Relaxed structures from a DFT study of Rh on Li's site in LiNbO3 (R3c)

They can include metastable forms and reference structures, such as a clean host or a free molecule. Learned potentials proposed many of the starting structures, and made any amorphous part.

A periodic cell (Li15Nb16O48Rh, charge -2), relaxed in HSE06 with forces of up to 0.19 eV/Å left:
80
Lattice="-5.1376 -8.8986 0 -10.2753 0 0 -5.1376 -2.9662 -9.2559" pbc="T T T"
Li -15.507 -11.842 -9.215
Li -12.793 -7.471 -9.236
Li -17.903 -7.363 -9.23
Nb -18.211 -10.394 -8.696
Nb -12.836 -10.417 -8.51
Nb -10.274 -5.99 -8.535
Nb -15.396 -5.876 -8.521
O -14.519 -10.577 -7.65
O -11.928 -6.175 -7.681
O -9.692 -4.428 -7.678
O -11.886 -2.703 -7.665
O -12.217 -8.887 -7.619
O -17.395 -8.826 -7.643
O -14.431 -7.227 -7.635
O -9.29 -7.241 -7.589
O -6.751 -6.122 -7.645
O -14.737 -4.407 -7.609
O -9.357 -10.487 -7.478
O -6.778 -2.798 -7.522
Li -15.438 -8.912 -6.959
Li -12.806 -4.421 -6.966
Li -10.31 -8.853 -6.861
Li -7.781 -4.468 -6.93
Nb -7.64 -7.531 -6.262
Nb -10.346 -2.895 -6.262
Nb -12.867 -7.418 -6.213
Nb -5.141 -2.94 -6.215
O -13.458 -5.867 -5.379
O -8.309 -5.909 -5.353
O -11.308 -4.258 -5.383
O -8.684 -3.213 -5.363
O -16.02 -10.326 -5.271
O -10.925 -10.346 -5.286
O -13.836 -8.718 -5.313
O -8.704 -8.726 -5.295
O -16.341 -7.66 -5.287
O -11.212 -7.631 -5.327
O -6.111 -4.282 -5.335
O -13.786 -3.157 -5.3
Li -10.293 -5.92 -4.667
Li -7.757 -1.522 -4.706
Li -17.942 -10.358 -4.603
Li -15.391 -5.922 -4.645
Nb -7.729 -4.542 -3.998
Nb -10.259 -8.894 -3.887
Nb -12.829 -4.417 -3.924
Nb -15.361 -8.839 -3.728
O -14.583 -7.192 -3.256
O -6.646 -5.756 -3.076
O -11.802 -5.74 -3.086
O -7.036 -2.967 -3.068
O -9.224 -1.378 -3.081
O -11.897 -9.114 -3.033
O -6.815 -9.08 -3.021
O -9.624 -7.383 -2.997
O -9.313 -4.678 -3.024
O -4.163 -4.641 -3.016
O -12.192 -2.906 -3.029
O -4.139 -1.323 -2.996
Li -12.715 -7.385 -2.435
Li -7.709 -7.365 -2.407
Li -5.104 -3.053 -2.311
Li -10.287 -2.997 -2.324
Nb -7.625 -1.651 -1.695
Nb -5.041 -6.032 -1.624
Nb -10.302 -5.907 -1.554
Nb -2.585 -1.476 -1.567
Rh -15.234 -8.366 -0.79
O -6.526 -7.102 -0.829
O -6.032 -1.771 -0.76
O -13.281 -8.953 -0.742
O -11.295 -7.231 -0.748
O -13.596 -5.942 -0.73
O -5.7 -4.484 -0.666
O -10.923 -4.351 -0.725
O -8.692 -2.822 -0.718
O -3.533 -2.813 -0.69
O -11.206 -1.701 -0.722
O -8.404 -8.914 -0.644
O -8.759 -6.075 -0.592

A periodic cell (Li15Nb16O48Rh), relaxed in HSE06 with forces of up to 0.19 eV/Å left:
80
Lattice="-5.1376 -8.8986 0 -10.2753 0 0 -5.1376 -2.9662 -9.2559" pbc="T T T"
Rh -5.191 -3.076 -8.977
Nb -17.94 -10.357 -8.599
Nb -12.781 -10.41 -8.605
Nb -10.264 -5.946 -8.555
Nb -15.354 -5.81 -8.48
O -14.452 -10.644 -7.696
O -9.407 -10.619 -7.715
O -12.163 -8.955 -7.665
O -17.361 -8.879 -7.666
O -14.346 -7.287 -7.683
O -9.246 -7.24 -7.681
O -11.878 -6.19 -7.654
O -6.735 -6.136 -7.662
O -9.655 -4.422 -7.668
O -6.751 -2.941 -7.65
O -11.866 -2.781 -7.674
O -14.589 -4.729 -7.177
Li -15.37 -8.901 -7.019
Li -10.267 -8.906 -6.931
Li -12.682 -4.489 -6.903
Li -7.749 -4.497 -6.933
Nb -12.886 -7.435 -6.254
Nb -10.257 -2.925 -6.262
Nb -7.692 -7.401 -6.229
Nb -5.085 -3.026 -6.198
O -16.047 -10.331 -5.376
O -13.851 -8.766 -5.366
O -8.688 -8.717 -5.358
O -11.193 -7.695 -5.37
O -16.341 -7.613 -5.354
O -8.354 -5.88 -5.369
O -11.288 -4.261 -5.373
O -10.879 -10.384 -5.335
O -13.398 -5.974 -5.263
O -6.161 -4.254 -5.293
O -8.651 -3.172 -5.345
O -13.744 -3.123 -5.274
Li -12.822 -10.392 -4.68
Li -7.692 -10.333 -4.665
Li -10.299 -5.953 -4.677
Li -15.395 -5.912 -4.7
Nb -15.394 -8.895 -3.917
Nb -10.303 -8.876 -3.946
Nb -12.798 -4.414 -3.916
Nb -7.723 -4.436 -3.925
O -6.768 -9.115 -3.061
O -6.709 -5.736 -3.094
O -4.194 -4.64 -3.066
O -11.922 -9.118 -3.022
O -14.774 -7.37 -3.049
O -9.655 -7.39 -3.045
O -11.841 -5.748 -3.025
O -9.356 -4.677 -3.011
O -12.156 -2.932 -2.997
O -7.098 -2.924 -3.011
O -9.286 -1.316 -3.033
O -4.119 -1.304 -3.035
Li -12.845 -7.372 -2.397
Li -7.698 -7.392 -2.385
Li -5.141 -2.95 -2.37
Li -10.259 -2.959 -2.284
Nb -5.132 -5.859 -1.666
Nb -2.615 -1.464 -1.654
Nb -10.29 -5.885 -1.591
Nb -7.701 -1.5 -1.612
O -6.305 -7.046 -0.862
O -8.362 -8.856 -0.765
O -5.76 -4.343 -0.762
O -13.594 -8.917 -0.691
O -11.349 -7.264 -0.743
O -13.817 -6.151 -0.719
O -8.716 -6.157 -0.662
O -10.912 -4.421 -0.69
O -8.715 -2.8 -0.705
O -3.558 -2.779 -0.737
O -11.2 -1.69 -0.698
O -6.091 -1.659 -0.707
Li -10.255 -8.876 -0.018
Li -7.736 -4.462 -0.002
Li -12.816 -4.401 -0.007

A periodic cell (Li15Nb16O48Rh, charge +6, net moment 4 μB), relaxed in DD-RSH-CAM with forces of up to 0.20 eV/Å left:
80
Lattice="-5.1376 -8.8986 0 -10.2753 0 0 -5.1376 -2.9662 -9.2559" pbc="T T T"
Rh -5.137 -2.959 -8.99
Nb -15.391 -6.068 -8.558
Nb -10.301 -6.042 -8.582
Nb -17.848 -10.301 -8.536
Nb -12.999 -10.313 -8.515
O -9.366 -10.643 -7.716
O -12.237 -8.895 -7.671
O -9.228 -7.219 -7.669
O -11.879 -6.199 -7.658
O -6.723 -6.175 -7.685
O -14.808 -4.352 -7.722
O -9.635 -4.414 -7.69
O -11.834 -2.783 -7.706
O -6.652 -2.791 -7.716
O -17.31 -8.871 -7.579
O -14.372 -7.23 -7.624
O -14.518 -10.555 -7.538
Li -7.611 -4.525 -7.064
Li -12.864 -4.444 -7.057
Li -10.294 -8.901 -7.016
Li -15.343 -8.787 -6.861
Nb -10.156 -3.168 -6.372
Nb -7.727 -7.459 -6.2
Nb -12.861 -7.38 -6.188
Nb -5.144 -2.955 -6.088
O -16.137 -10.414 -5.259
O -10.939 -10.346 -5.292
O -13.892 -8.677 -5.349
O -8.745 -8.7 -5.336
O -16.363 -7.715 -5.33
O -11.212 -7.642 -5.306
O -13.438 -5.875 -5.332
O -8.298 -5.903 -5.312
O -11.271 -4.253 -5.331
O -6.121 -4.295 -5.306
O -13.783 -3.158 -5.292
O -8.66 -3.236 -5.349
Li -12.96 -10.392 -4.787
Li -15.363 -5.955 -4.81
Li -7.787 -10.314 -4.691
Li -10.261 -5.952 -4.663
Nb -12.702 -4.357 -3.954
Nb -10.404 -8.817 -3.942
Nb -7.696 -4.592 -3.94
Nb -15.406 -8.835 -3.85
O -9.286 -1.309 -3.073
O -11.947 -9.091 -2.968
O -6.752 -9.075 -2.977
O -9.711 -7.375 -3
O -14.74 -7.343 -2.98
O -6.685 -5.781 -2.964
O -11.813 -5.682 -3.007
O -9.298 -4.728 -3.005
O -4.151 -4.61 -3.01
O -7.075 -2.967 -3.039
O -12.172 -2.878 -3
O -4.156 -1.271 -3.031
Li -7.79 -7.41 -2.46
Li -12.773 -7.334 -2.451
Li -10.218 -3.017 -2.5
Li -5.134 -2.922 -2.391
Nb -4.936 -5.766 -1.774
Nb -7.659 -1.699 -1.78
Nb -2.783 -1.398 -1.744
Nb -10.277 -5.918 -1.632
O -8.313 -8.828 -0.7
O -11.352 -7.214 -0.732
O -13.79 -6.167 -0.695
O -8.655 -6.205 -0.689
O -10.863 -4.368 -0.72
O -5.735 -4.435 -0.702
O -8.776 -2.744 -0.748
O -3.564 -2.725 -0.739
O -6.146 -1.739 -0.735
O -13.737 -8.926 -0.629
O -5.96 -7.403 -0.609
O -11.159 -1.437 -0.614
Li -5.232 -0.076 -0.14
Li -7.649 -4.477 -0.02
Li -2.567 -4.335 -0.023

A periodic cell (Li15Nb16O48Rh, charge +5, net moment 3 μB), relaxed in DD-RSH-CAM with forces of up to 0.22 eV/Å left:
80
Lattice="-5.1376 -8.8986 0 -10.2753 0 0 -5.1376 -2.9662 -9.2559" pbc="T T T"
Rh -5.135 -2.963 -8.997
Nb -17.853 -10.289 -8.548
Nb -12.979 -10.318 -8.543
Nb -15.398 -6.081 -8.543
Nb -10.273 -5.93 -8.526
O -9.372 -10.646 -7.73
O -12.231 -8.896 -7.676
O -9.232 -7.203 -7.662
O -11.9 -6.206 -7.668
O -6.735 -6.14 -7.683
O -14.801 -4.353 -7.73
O -9.695 -4.396 -7.661
O -11.857 -2.755 -7.68
O -6.643 -2.798 -7.726
O -14.493 -10.601 -7.612
O -17.341 -8.84 -7.611
O -14.403 -7.253 -7.607
Li -10.284 -8.872 -7.034
Li -12.811 -4.453 -7.043
Li -7.727 -4.471 -7.039
Li -15.409 -8.899 -6.794
Nb -12.856 -7.386 -6.208
Nb -7.721 -7.436 -6.209
Nb -10.25 -2.964 -6.209
Nb -5.135 -2.965 -6.096
O -16.005 -10.352 -5.34
O -10.93 -10.347 -5.3
O -13.861 -8.684 -5.341
O -8.737 -8.692 -5.337
O -16.378 -7.659 -5.334
O -11.21 -7.64 -5.313
O -13.438 -5.884 -5.334
O -8.323 -5.881 -5.32
O -11.291 -4.273 -5.322
O -6.114 -4.291 -5.291
O -8.655 -3.219 -5.332
O -13.772 -3.15 -5.291
Li -12.922 -10.39 -4.756
Li -17.948 -10.302 -4.752
Li -15.362 -5.992 -4.75
Li -10.273 -5.931 -4.723
Nb -10.398 -8.816 -3.954
Nb -7.713 -4.591 -3.956
Nb -12.708 -4.378 -3.954
Nb -15.409 -8.895 -3.894
O -11.938 -9.096 -2.978
O -6.773 -9.126 -3.033
O -14.787 -7.371 -3.027
O -9.704 -7.379 -3.002
O -6.703 -5.785 -2.974
O -11.813 -5.7 -2.999
O -9.305 -4.72 -3.001
O -4.159 -4.636 -3.027
O -7.068 -2.973 -3.028
O -12.182 -2.91 -2.977
O -9.266 -1.307 -3.03
O -4.184 -1.286 -3.025
Li -12.827 -7.351 -2.48
Li -7.762 -7.434 -2.483
Li -10.226 -3.007 -2.478
Li -5.136 -2.966 -2.345
Nb -4.966 -5.77 -1.772
Nb -7.654 -1.707 -1.773
Nb -2.793 -1.412 -1.773
Nb -10.272 -5.928 -1.63
O -8.285 -8.834 -0.736
O -11.327 -7.221 -0.716
O -13.784 -6.202 -0.728
O -8.635 -6.197 -0.709
O -5.712 -4.453 -0.726
O -10.862 -4.376 -0.713
O -8.759 -2.752 -0.734
O -3.569 -2.72 -0.73
O -6.14 -1.73 -0.724
O -13.724 -8.933 -0.623
O -5.949 -7.418 -0.62
O -11.152 -1.443 -0.621
Li -7.608 -4.442 -0.021
Li -2.619 -4.365 -0.023
Li -5.181 -0.08 -0.023

A periodic cell (Li15Nb16O48Rh, charge +4, net moment 2 μB), relaxed in DD-RSH-CAM with forces of up to 0.15 eV/Å left:
80
Lattice="-5.1376 -8.8986 0 -10.2753 0 0 -5.1376 -2.9662 -9.2559" pbc="T T T"
Li -12.772 -7.355 -9.255
Rh -5.156 -2.985 -9.023
Nb -12.941 -10.245 -8.613
Nb -15.455 -6.061 -8.585
Nb -17.848 -10.28 -8.55
Nb -10.27 -5.926 -8.529
O -9.389 -10.644 -7.766
O -6.597 -2.781 -7.769
O -12.242 -8.851 -7.664
O -9.239 -7.213 -7.667
O -11.895 -6.188 -7.666
O -6.76 -6.155 -7.666
O -9.686 -4.402 -7.659
O -14.818 -4.341 -7.742
O -11.856 -2.754 -7.692
O -14.431 -10.625 -7.645
O -17.326 -8.844 -7.612
O -14.414 -7.192 -7.634
Li -10.293 -8.862 -7.016
Li -12.798 -4.457 -7.008
Li -7.733 -4.466 -7.038
Li -15.371 -8.892 -6.805
Nb -12.838 -7.377 -6.202
Nb -7.716 -7.433 -6.204
Nb -10.254 -2.975 -6.206
Nb -5.129 -2.965 -6.093
O -16 -10.337 -5.368
O -13.867 -8.676 -5.364
O -10.92 -10.347 -5.309
O -8.73 -8.7 -5.346
O -16.381 -7.643 -5.325
O -11.22 -7.649 -5.301
O -13.439 -5.868 -5.344
O -8.347 -5.882 -5.325
O -6.121 -4.289 -5.321
O -11.298 -4.247 -5.33
O -8.642 -3.216 -5.34
O -13.777 -3.149 -5.289
Li -12.917 -10.373 -4.767
Li -17.934 -10.314 -4.672
Li -15.349 -5.982 -4.666
Li -10.312 -5.924 -4.723
Nb -7.729 -4.586 -3.967
Nb -15.4 -8.903 -3.907
Nb -10.331 -8.861 -3.908
Nb -12.802 -4.403 -3.906
O -9.226 -1.314 -3.066
O -11.911 -9.098 -2.974
O -6.756 -9.15 -3.05
O -14.78 -7.396 -3.026
O -9.673 -7.372 -2.995
O -6.71 -5.773 -3.008
O -11.797 -5.722 -3.017
O -9.313 -4.689 -3.003
O -4.156 -4.721 -3.007
O -7.02 -2.981 -3.047
O -12.206 -2.934 -2.976
O -4.133 -1.27 -3.012
Li -12.835 -7.349 -2.499
Li -7.675 -7.458 -2.403
Li -10.265 -2.942 -2.437
Li -5.054 -3.016 -2.331
Nb -7.627 -1.736 -1.802
Nb -10.293 -5.927 -1.67
Nb -2.682 -1.415 -1.663
Nb -5.082 -5.911 -1.634
O -8.73 -2.767 -0.751
O -8.345 -8.836 -0.732
O -6.069 -7.339 -0.696
O -11.329 -7.217 -0.721
O -13.774 -6.212 -0.718
O -8.652 -6.144 -0.712
O -10.891 -4.382 -0.726
O -5.719 -4.445 -0.723
O -3.577 -2.732 -0.723
O -6.133 -1.72 -0.717
O -13.797 -8.947 -0.646
O -11.182 -1.49 -0.639
Li -2.651 -4.388 -0.043
Li -5.154 -0.066 -0.015

A periodic cell (Li15Nb16O48Rh, charge +3, net moment 1 μB), relaxed in DD-RSH-CAM with forces of up to 0.12 eV/Å left:
80
Lattice="-5.1376 -8.8986 0 -10.2753 0 0 -5.1376 -2.9662 -9.2559" pbc="T T T"
Rh -5.153 -2.933 -9.039
Nb -17.827 -10.358 -8.618
Nb -12.932 -10.285 -8.587
Nb -15.443 -6.046 -8.596
Nb -10.272 -5.926 -8.533
O -9.392 -10.672 -7.788
O -14.799 -4.326 -7.783
O -6.654 -2.803 -7.753
O -17.385 -8.89 -7.652
O -12.232 -8.864 -7.673
O -9.244 -7.207 -7.668
O -11.894 -6.184 -7.67
O -6.752 -6.168 -7.679
O -9.676 -4.399 -7.668
O -11.83 -2.771 -7.671
O -14.446 -10.607 -7.649
O -14.412 -7.19 -7.644
Li -10.274 -8.87 -7.002
Li -12.815 -4.456 -7.013
Li -7.725 -4.472 -7.011
Li -15.412 -8.891 -6.858
Nb -12.829 -7.389 -6.203
Nb -7.728 -7.415 -6.206
Nb -10.254 -2.98 -6.203
Nb -5.138 -2.97 -6.117
O -16.003 -10.352 -5.363
O -13.856 -8.686 -5.367
O -8.742 -8.712 -5.361
O -16.372 -7.661 -5.363
O -13.443 -5.87 -5.353
O -10.913 -10.354 -5.329
O -11.215 -7.642 -5.321
O -8.312 -5.893 -5.326
O -11.284 -4.263 -5.323
O -6.117 -4.291 -5.315
O -13.779 -3.161 -5.326
O -8.636 -3.215 -5.348
Li -12.887 -10.374 -4.661
Li -17.947 -10.329 -4.676
Li -15.379 -5.987 -4.685
Li -10.258 -5.933 -4.71
Nb -15.404 -8.893 -3.922
Nb -10.299 -8.874 -3.909
Nb -7.69 -4.482 -3.902
Nb -12.785 -4.425 -3.916
O -6.76 -9.137 -3.063
O -14.799 -7.365 -3.063
O -9.251 -1.29 -3.06
O -11.89 -9.122 -3.013
O -9.667 -7.365 -3.013
O -6.713 -5.753 -2.983
O -11.822 -5.731 -3.006
O -9.331 -4.695 -3.014
O -4.175 -4.682 -3.024
O -12.207 -2.936 -3
O -7.102 -2.94 -3.024
O -4.119 -1.269 -3.015
Li -12.878 -7.442 -2.387
Li -7.685 -7.45 -2.416
Li -10.244 -2.929 -2.407
Li -5.139 -2.938 -2.332
Nb -10.257 -5.914 -1.676
Nb -5.035 -5.859 -1.672
Nb -7.713 -1.542 -1.637
Nb -2.63 -1.436 -1.647
O -8.317 -8.827 -0.752
O -13.588 -8.882 -0.726
O -5.992 -7.362 -0.679
O -11.28 -7.235 -0.731
O -13.762 -6.156 -0.737
O -8.633 -6.158 -0.724
O -10.886 -4.39 -0.728
O -5.723 -4.439 -0.719
O -8.728 -2.79 -0.748
O -3.562 -2.735 -0.723
O -6.112 -1.722 -0.72
O -11.169 -1.532 -0.682
Li -7.646 -4.4 -0.035
Li -2.621 -4.416 -0.013
Li -5.115 -0.07 -0.042

A periodic cell (Li15Nb16O48Rh, charge +2), relaxed in DD-RSH-CAM:
80
Lattice="-5.1376 -8.8986 0 -10.2753 0 0 -5.1376 -2.9662 -9.2559" pbc="T T T"
Rh -5.137 -2.965 -9.008
Nb -17.884 -10.354 -8.589
Nb -12.905 -10.311 -8.587
Nb -15.437 -6.02 -8.586
Nb -10.272 -5.929 -8.541
O -14.443 -10.615 -7.659
O -9.376 -10.617 -7.738
O -17.377 -8.879 -7.653
O -12.236 -8.87 -7.67
O -14.415 -7.203 -7.654
O -9.249 -7.21 -7.669
O -11.897 -6.186 -7.673
O -6.752 -6.165 -7.676
O -14.776 -4.366 -7.737
O -9.678 -4.405 -7.668
O -11.835 -2.763 -7.672
O -6.668 -2.815 -7.734
Li -10.274 -8.876 -6.992
Li -12.817 -4.457 -6.995
Li -7.724 -4.464 -6.993
Li -15.408 -8.899 -6.878
Nb -12.833 -7.395 -6.209
Nb -7.725 -7.412 -6.209
Nb -10.266 -2.979 -6.21
Nb -5.136 -2.963 -6.139
O -16.011 -10.347 -5.365
O -13.861 -8.69 -5.365
O -8.737 -8.706 -5.357
O -16.373 -7.653 -5.356
O -13.449 -5.877 -5.356
O -10.914 -10.352 -5.329
O -11.222 -7.645 -5.329
O -8.316 -5.889 -5.338
O -11.291 -4.258 -5.339
O -6.123 -4.275 -5.324
O -13.785 -3.163 -5.321
O -8.645 -3.21 -5.349
Li -12.885 -10.374 -4.657
Li -17.954 -10.34 -4.658
Li -15.389 -5.968 -4.657
Li -10.272 -5.928 -4.687
Nb -15.409 -8.895 -3.917
Nb -10.294 -8.884 -3.903
Nb -7.702 -4.469 -3.903
Nb -12.82 -4.433 -3.903
O -6.766 -9.139 -3.063
O -14.8 -7.371 -3.057
O -9.257 -1.293 -3.058
O -11.898 -9.12 -3.012
O -9.667 -7.371 -3.016
O -11.824 -5.737 -3.016
O -6.71 -5.745 -3.005
O -9.332 -4.693 -3.019
O -4.18 -4.689 -3.03
O -12.218 -2.937 -3.007
O -7.102 -2.936 -3.027
O -4.129 -1.278 -3.027
Li -12.872 -7.416 -2.385
Li -7.682 -7.444 -2.384
Li -10.258 -2.937 -2.387
Li -5.135 -2.964 -2.333
Nb -10.273 -5.926 -1.651
Nb -5.091 -5.91 -1.627
Nb -7.715 -1.527 -1.627
Nb -2.606 -1.449 -1.627
O -8.333 -8.839 -0.752
O -8.73 -2.795 -0.751
O -13.567 -8.895 -0.71
O -6.063 -7.301 -0.711
O -11.294 -7.228 -0.727
O -13.768 -6.159 -0.742
O -8.646 -6.161 -0.719
O -10.889 -4.402 -0.725
O -5.734 -4.429 -0.724
O -3.576 -2.748 -0.726
O -6.112 -1.717 -0.717
O -11.2 -1.599 -0.707
Li -7.663 -4.413 -0.031
Li -2.614 -4.423 -0.027
Li -5.129 -0.046 -0.03

A periodic cell (Li15Nb16O48Rh, charge +1, net moment 1 μB), relaxed in DD-RSH-CAM with forces of up to 0.20 eV/Å left:
80
Lattice="-5.1376 -8.8986 0 -10.2753 0 0 -5.1376 -2.9662 -9.2559" pbc="T T T"
Rh -5.116 -2.997 -9.049
Nb -17.905 -10.357 -8.582
Nb -12.86 -10.351 -8.573
Nb -15.386 -5.981 -8.517
Nb -10.269 -5.94 -8.541
O -14.452 -10.627 -7.672
O -9.356 -10.616 -7.71
O -17.368 -8.879 -7.651
O -14.395 -7.281 -7.668
O -9.249 -7.22 -7.668
O -11.892 -6.201 -7.664
O -6.745 -6.179 -7.668
O -9.678 -4.415 -7.663
O -11.841 -2.772 -7.666
O -6.685 -2.84 -7.704
O -12.216 -8.902 -7.649
O -14.72 -4.54 -7.518
Li -10.263 -8.889 -6.964
Li -12.775 -4.481 -6.953
Li -7.724 -4.472 -6.978
Li -15.393 -8.918 -6.925
Nb -12.839 -7.417 -6.212
Nb -7.709 -7.411 -6.216
Nb -10.271 -2.969 -6.225
Nb -5.12 -2.978 -6.16
O -16.016 -10.347 -5.361
O -8.722 -8.706 -5.355
O -8.322 -5.888 -5.353
O -11.297 -4.258 -5.354
O -8.652 -3.2 -5.351
O -10.895 -10.364 -5.329
O -13.857 -8.712 -5.349
O -11.219 -7.664 -5.335
O -16.366 -7.65 -5.344
O -13.439 -5.91 -5.335
O -6.139 -4.26 -5.316
O -13.779 -3.159 -5.3
Li -12.862 -10.381 -4.663
Li -17.959 -10.343 -4.658
Li -15.399 -5.943 -4.661
Li -10.283 -5.934 -4.673
Nb -15.4 -8.897 -3.907
Nb -10.278 -8.885 -3.901
Nb -7.719 -4.458 -3.917
Nb -12.819 -4.437 -3.902
O -6.758 -9.143 -3.05
O -6.706 -5.727 -3.052
O -4.187 -4.672 -3.052
O -11.889 -9.132 -3.015
O -14.801 -7.374 -3.043
O -9.658 -7.382 -3.02
O -11.838 -5.75 -3.025
O -9.34 -4.691 -3.021
O -12.208 -2.946 -3.003
O -7.102 -2.935 -3.027
O -9.26 -1.299 -3.041
O -4.119 -1.285 -3.028
Li -12.854 -7.404 -2.383
Li -7.678 -7.415 -2.362
Li -5.128 -2.961 -2.349
Li -10.262 -2.946 -2.333
Nb -10.283 -5.912 -1.616
Nb -5.12 -5.891 -1.629
Nb -7.697 -1.528 -1.621
Nb -2.588 -1.466 -1.615
O -6.233 -7.123 -0.792
O -13.509 -8.9 -0.719
O -8.327 -8.855 -0.74
O -11.307 -7.236 -0.728
O -13.798 -6.171 -0.72
O -8.693 -6.159 -0.683
O -10.9 -4.42 -0.712
O -5.73 -4.376 -0.74
O -8.721 -2.796 -0.722
O -3.569 -2.758 -0.718
O -11.2 -1.676 -0.72
O -6.099 -1.709 -0.71
Li -7.681 -4.446 -0.019
Li -2.58 -4.425 -0.022
Li -5.123 -0.015 -0.022

A periodic cell (Li15Nb16O48Rh, net moment 2 μB), relaxed in DD-RSH-CAM with forces of up to 0.15 eV/Å left:
80
Lattice="-5.1376 -8.8986 0 -10.2753 0 0 -5.1376 -2.9662 -9.2559" pbc="T T T"
Rh -5.145 -2.97 -9.096
Nb -17.972 -10.361 -8.54
Nb -12.847 -10.392 -8.544
Nb -15.391 -5.944 -8.543
Nb -10.266 -5.934 -8.549
O -14.492 -10.618 -7.679
O -12.219 -8.902 -7.652
O -17.335 -8.846 -7.671
O -14.39 -7.259 -7.679
O -9.244 -7.215 -7.669
O -11.89 -6.196 -7.67
O -6.734 -6.152 -7.659
O -9.677 -4.417 -7.661
O -11.857 -2.77 -7.657
O -9.293 -10.511 -7.557
O -14.716 -4.495 -7.556
O -6.804 -2.813 -7.55
Li -15.397 -8.904 -6.978
Li -12.783 -4.475 -6.953
Li -10.269 -8.858 -6.934
Li -7.741 -4.481 -6.936
Nb -12.847 -7.426 -6.234
Nb -7.691 -7.415 -6.233
Nb -10.279 -2.954 -6.236
Nb -5.135 -2.97 -6.189
O -16.031 -10.346 -5.351
O -13.858 -8.719 -5.357
O -11.214 -7.664 -5.359
O -8.306 -5.882 -5.37
O -11.306 -4.262 -5.371
O -10.891 -10.358 -5.316
O -8.704 -8.694 -5.35
O -16.355 -7.643 -5.339
O -13.45 -5.921 -5.349
O -6.133 -4.262 -5.31
O -13.8 -3.188 -5.302
O -8.675 -3.197 -5.339
Li -17.979 -10.368 -4.668
Li -12.846 -10.386 -4.668
Li -15.401 -5.932 -4.661
Li -10.272 -5.93 -4.671
Nb -15.405 -8.899 -3.908
Nb -10.27 -8.887 -3.918
Nb -12.822 -4.455 -3.92
Nb -7.711 -4.457 -3.915
O -11.884 -9.135 -3.049
O -6.756 -9.143 -3.04
O -14.795 -7.388 -3.031
O -9.647 -7.385 -3.032
O -11.835 -5.755 -3.036
O -6.704 -5.739 -3.047
O -9.332 -4.681 -3.034
O -4.19 -4.694 -3.047
O -12.227 -2.95 -3.042
O -7.085 -2.935 -3.04
O -9.26 -1.294 -3.037
O -4.124 -1.298 -3.046
Li -5.13 -2.974 -2.364
Li -12.826 -7.418 -2.342
Li -7.69 -7.415 -2.34
Li -10.272 -2.967 -2.334
Nb -10.273 -5.933 -1.593
Nb -5.126 -5.901 -1.626
Nb -7.681 -1.503 -1.624
Nb -2.6 -1.492 -1.627
O -13.337 -8.838 -0.771
O -6.236 -7.141 -0.783
O -11.261 -1.836 -0.77
O -8.318 -8.876 -0.716
O -11.274 -7.213 -0.707
O -13.802 -6.163 -0.704
O -8.677 -6.162 -0.689
O -10.882 -4.436 -0.701
O -5.745 -4.401 -0.734
O -8.714 -2.771 -0.719
O -3.599 -2.784 -0.736
O -6.076 -1.728 -0.72
Li -10.281 -8.892 -0.022
Li -7.703 -4.457 -0.022
Li -12.83 -4.431 -0.023

A periodic cell (Li15Nb16O48Rh, charge -1, net moment 1 μB), relaxed in DD-RSH-CAM:
80
Lattice="-5.1376 -8.8986 0 -10.2753 0 0 -5.1376 -2.9662 -9.2559" pbc="T T T"
Li -12.827 -7.465 -9.238
Nb -18.081 -10.358 -8.636
Nb -12.85 -10.406 -8.51
Nb -10.279 -5.963 -8.535
Nb -15.399 -5.886 -8.529
O -14.518 -10.594 -7.661
O -14.41 -7.214 -7.656
O -11.911 -6.174 -7.656
O -6.745 -6.15 -7.659
O -9.704 -4.411 -7.665
O -11.876 -2.705 -7.663
O -9.364 -10.537 -7.554
O -12.244 -8.884 -7.622
O -17.394 -8.833 -7.643
O -9.281 -7.208 -7.6
O -14.769 -4.421 -7.608
O -6.795 -2.779 -7.529
Li -15.433 -8.906 -7.038
Li -12.827 -4.405 -6.978
Li -10.304 -8.876 -6.888
Li -7.745 -4.467 -6.93
Nb -7.674 -7.473 -6.256
Nb -10.309 -2.942 -6.264
Nb -12.859 -7.415 -6.224
Nb -5.148 -2.946 -6.23
O -8.295 -5.896 -5.361
O -11.33 -4.248 -5.384
O -8.705 -3.2 -5.351
O -16.044 -10.34 -5.323
O -10.885 -10.343 -5.314
O -13.855 -8.721 -5.343
O -8.706 -8.702 -5.319
O -16.351 -7.644 -5.323
O -11.23 -7.647 -5.337
O -13.476 -5.917 -5.334
O -6.146 -4.254 -5.338
O -13.815 -3.2 -5.312
Li -10.289 -5.923 -4.656
Li -7.697 -1.508 -4.702
Li -5.148 -5.9 -4.623
Li -2.581 -1.5 -4.63
Nb -7.704 -4.519 -3.959
Nb -15.406 -8.924 -3.922
Nb -10.25 -8.892 -3.901
Nb -12.836 -4.444 -3.926
O -11.876 -9.142 -3.057
O -11.813 -5.745 -3.083
O -6.662 -5.725 -3.055
O -7.067 -2.946 -3.068
O -6.746 -9.121 -3.012
O -14.757 -7.415 -3.017
O -9.641 -7.385 -3.011
O -9.316 -4.683 -3.042
O -4.178 -4.719 -3.028
O -12.24 -2.935 -3.034
O -9.257 -1.31 -3.033
O -4.115 -1.3 -3.022
Li -12.729 -7.433 -2.42
Li -7.683 -7.382 -2.344
Li -10.293 -2.987 -2.322
Li -5.099 -3.018 -2.344
Nb -7.636 -1.609 -1.677
Nb -5.032 -5.96 -1.563
Nb -10.283 -5.899 -1.576
Nb -2.579 -1.482 -1.574
O -6.455 -7.061 -0.779
O -6.041 -1.787 -0.757
O -13.195 -8.91 -0.744
O -8.35 -8.89 -0.676
O -11.278 -7.192 -0.725
O -13.611 -5.922 -0.72
O -5.71 -4.454 -0.652
O -10.888 -4.366 -0.732
O -8.697 -2.778 -0.714
O -3.563 -2.782 -0.695
O -11.24 -1.76 -0.725
O -8.743 -6.103 -0.628
Rh -15.135 -8.306 -0.544
Li -10.338 -8.877 -0.007
Li -12.761 -4.368 -0.006
